| compound | symmetry | theory | volume [Å³ per atom] | lab value |
|---|---|---|---|---|
| AsFNb2O6 | Imma | r²SCAN | 13.8 | - |
| GeO8Ti3 | Immm | HSE | 10.1 | - |
| Pr2Pt3Si5 | Ibam | r²SCAN | 17.8 | - |
| CuGeAsSe | Pmn21 | HSE | 22.0 | - |
| Pd13Te3 | Fd-3m | r²SCAN | 16.3 | volume 15.88 Å³/atom (diffraction) |
| CaFLiO6Ta2 | Imma | r²SCAN | 12.6 | - |
| chalcopyrite lithium aluminum ditelluride | - | r2SCAN+rVV10 | 29.8 | - |
| FeZrSbO6 | P312 | r²SCAN | 11.6 | - |